Computed values

Q: What does r²SCAN give for polar orthorhombic (Pca21) ZrO2 with Ga on 6.25% of the cation sites and compensating vacancies on 1.56% of the O sites ((001) film at -3% biaxial strain, one quasi-random Zr30Ga2O63 cell) (remark: not checked against measurements)?
A: The lattice constant a is 5.122 Å, the lattice constant b is 4.910 Å and the lattice constant c is 5.188 Å.

Task: estimate the r²SCAN result for B19 MoIr (space group Pmma) (axes b < a < c).
Answer: lattice constant a 4.431 Å, lattice constant b 2.759 Å and lattice constant c 4.820 Å
Experiment gives it a = 4.429, b = 2.752, c = 4.804 Å (diffraction, on the paper's own axes).

Q: What does r²SCAN give for hexagonal Laves phase Os2Sc?
A: The lattice constant a is 5.181 Å and the lattice constant c is 8.526 Å.
Experiment gives it a = 5.188, c = 8.505 Å (MgZn2 type (C14)).

Q: What does HSE06 (as a correction to r²SCAN forces) give for wurtzite ZnO (space group P63mc)?
A: The lattice constant a is 3.255 Å and the lattice constant c is 5.244 Å.
Experiment gives it a = 3.24, c = 5.19 Å.

Task: estimate the r²SCAN result for Pt2La3 (space group R-3).
Answer: lattice constant a (hexagonal axes) 9.125 Å and lattice constant c (hexagonal axes) 17.453 Å

Task: estimate the LDA result for the perovskite modification of CaHfO3 ((110) film at +2% biaxial strain, space group Pnma, pseudocubic axes a ≤ b) (remark: not checked against measurements).
Answer: lattice constant a 3.929 Å, lattice constant b 3.929 Å, lattice constant c 4.016 Å, volume per formula unit 61.94 Å³, mean bond angle at the anions that join octahedra 145.3 degrees and largest deviation of a cell angle from 90° 2.6 degrees

Q: What does r²SCAN give for nonpolar layered hexagonal GaN in which the layers are held flat, zinc substitutes for 6.25% of the cations and 2.08% of the nitrogen sites are left empty to compensate (stress-free, one quasi-random Ga45Zn3N47 cell) (remark: not checked against measurements)?
A: The lattice constant a is 3.323 Å and the lattice constant c is 4.702 Å.

Task: estimate the r²SCAN result for niobium subnitride (space group P-31m).
Answer: lattice constant a 5.302 Å and lattice constant c 4.974 Å
In experiments on it, a = 5.267, c = 4.987 Å.

Task: estimate the LDA result for the polar Pca2₁ phase of Hf0.5Zr0.5O2 with 6.25 cat.% La and 6.25 cat.% Ta (stress-free, one quasi-random Hf14Zr14La2Ta2O64 cell) (remark: not checked against measurements).
Answer: lattice constant a 5.216 Å, lattice constant b 5.035 Å and lattice constant c 5.048 Å

Q: What does r²SCAN+rVV10 give for B1 MgO with 2 substitutional Be on the Mg sublattice per 16-formula-unit supercell (one quasi-random cell, (001) film at +2% biaxial strain, space group P1, pseudocubic axes a ≤ b) (remark: not checked against measurements)?
A: The lattice constant a is 4.247 Å, the lattice constant b is 4.263 Å, the lattice constant c is 4.113 Å, the volume per formula unit is 18.61 Å³ and the largest deviation of a cell angle from 90° is 0.6 degrees.

Task: estimate the LDA result for Ca and Ti co-doped wurtzite GaN (25% and 25% of cation sites, respectively) (stress-free, one quasi-random Ga24Ca12Ti12N48 cell) (remark: not checked against measurements).
Answer: lattice constant a 3.338 Å and lattice constant c 5.179 Å

Task: estimate the r²SCAN result for AlN with 83.3% cation-site Ga doping in the layered-hexagonal (h-BN-type) phase, layers held planar (stress-free, one quasi-random Ga40Al8N48 cell).
Answer: lattice constant a 3.299 Å and lattice constant c 4.653 Å